Simulation summary

When MgSn2P2 (space group R-3m, no. 166) is calculated with HSE06+D3, the calculated band gap Eg is 0.00 eV.

When CsYHgSe3 (space group Cmcm, no. 63) is calculated with hybrid DFT (HSE06), the calculated band gap Eg is 2.36 eV. When it is measured, the band gap is 2.54 eV (single crystal, (001) face, single-crystal optical absorption).